{"compound": "SrCaCo4Ge4", "space_group": "Cmmm, orthorhombic", "method": "PBEsol+SOC", "calculated electronic band gap [eV]": 0.0}
{"compound": "KInC2O6", "space_group": "R-3", "method": "HSE06 hybrid DFT", "calculated electronic band gap [eV]": 5.4}
{"compound": "ordered Sn0.125Ge0.125Si0.75", "space_group": "Pmm2, orthorhombic", "system": "shear strain of +3% between the [010] and [001] directions", "method": "GFN1-xTB (tight binding)", "remark": "doubtful: the gap is so narrow that the bands may be crossed or inverted", "calculated electronic band gap [eV]": 0.1}
{"compound": "CuSiSbS", "space_group": "R3m, rhombohedral", "method": "HISS", "calculated electronic band gap [eV]": 1.3}
{"compound": "MgGa2Se4", "space_group": "P-42m", "method": "HISS", "calculated electronic band gap [eV]": 2.7, "experimental value": "MgGa2Se4 (defect chalcopyrite-like, tetragonal, I-4): band gap 2.96 eV (powder, 300 K, UV-Vis-NIR diffuse reflectance)"}
{"compound": "ScGaAlN3", "space_group": "I4mm, tetragonal", "system": "at p = 8 GPa", "method": "HSE06 hybrid DFT", "calculated electronic band gap [eV]": 1.9}
{"compound": "Cu2Zn3", "space_group": "R-3m, rhombohedral", "system": "in the Pd2Zn3 lattice", "method": "vdW-DF-C09", "calculated electronic band gap [eV]": 0.0}
{"compound": "Ag2HgSiSe3Te", "space_group": "Cm, monoclinic", "system": "biaxial ε∥ = +0.75%, (001) plane", "method": "optB86b-vdW", "calculated electronic band gap [eV]": 0.0}
{"compound": "2H-tin disulfide", "space_group": "P-3m1, trigonal", "system": "shear strain of +3.6% between the [0001] and [11-20] directions", "method": "r2SCAN+D3(BJ)", "calculated electronic band gap [eV]": 1.7, "experimental value": "unstrained SnS2 (2H, P-3m1): band gap 2.2 eV (indirect)"}
{"compound": "YAgSn2S4", "space_group": "P2/m, monoclinic", "system": "uniaxial [001] strain of +1%", "method": "r2SCAN meta-GGA", "calculated electronic band gap [eV]": 0.8}
{"compound": "RbNaGe2H6", "space_group": "Pm, monoclinic", "method": "HSE06 hybrid DFT", "calculated electronic band gap [eV]": 3.0}
{"compound": "LaNi", "space_group": "Cmcm, orthorhombic", "method": "r2SCAN meta-GGA", "calculated electronic band gap [eV]": 0.0, "experimental value": "band gap 0 eV (a metal, no gap)"}